Q: What does r²SCAN give for Ca₄H₆BrCl (C2/m, #12) (+0.75% biaxial strain in the (010) plane)?
A: The volume is 14.7 Å³ per atom.

Task: estimate the TPSS result for TiPd₂ (I4/mmm, #139) (-1% uniaxial strain along [001]).
Answer: volume 15.1 Å³ per atom

Q: What does GFN1-xTB (tight binding) give for B₂AsP (R3m, #160) (4 + 4 superlattice)?
A: The volume is 12.5 Å³ per atom.

Task: estimate the r²SCAN result for ZnHOF (Cm, #8).
Answer: volume 10.1 Å³ per atom
When ZnHOF (Pnma) is measured, the volume is 9.38 Å³/atom (diffraction).

Q: What does GGA-PBEsol give for AlB2N3 (I-4m2) (at 3 GPa)?
A: The volume is 7.2 Å³ per atom.

Task: estimate the HSE result for Cd2Sn2P3Sb (C2).
Answer: volume 27.6 Å³ per atom

Q: What does AM05 give for Cu2CdSiS4 (Pmn21) (at 2.5 GPa)?
A: The volume is 18.5 Å³ per atom.
Experiment gives Cu2CdSiS4 (Pmn21) at ambient pressure a volume of 19.24 Å³/atom (diffraction).

Task: estimate the GGA-PBEsol result for YScPdAg (Amm2).
Answer: volume 20.8 Å³ per atom

Q: What does r²SCAN give for ordered TlCd₀.₅Zn₀.₅F₃ (P4/mmm, #123) (at 2 GPa)?
A: The volume is 15.2 Å³ per atom.

Q: What does GGA-PBEsol give for CoAg3C6P6 (P-31m)?
A: The volume is 20.2 Å³ per atom.

Task: estimate the MACE-MPA-0 (machine-learned potential) result for Cs₃La₃TeS₅ (Cm, #8).
Answer: volume 35.2 Å³ per atom

Q: What does r²SCAN give for W₂Co₃Al (Cmmm, #65)?
A: The volume is 12.4 Å³ per atom.

Task: estimate the r2SCAN+D3(BJ) result for RbK₂ScCl₆ (R3̄, #148) (+1% uniaxial strain along [11-20]).
Answer: volume 31.3 Å³ per atom

Task: estimate the LDA result for ZnTa₂N₄ (Fd3̄m, #227).
Answer: volume 11.5 Å³ per atom

Q: What does rVV10 give for Hf2ZrS4Se2 (Cm)?
A: The volume is 23.9 Å³ per atom.

Q: What does r²SCAN give for BaLaPd₂Ga₂ (P3̄m1, #164)?
A: The volume is 25.1 Å³ per atom.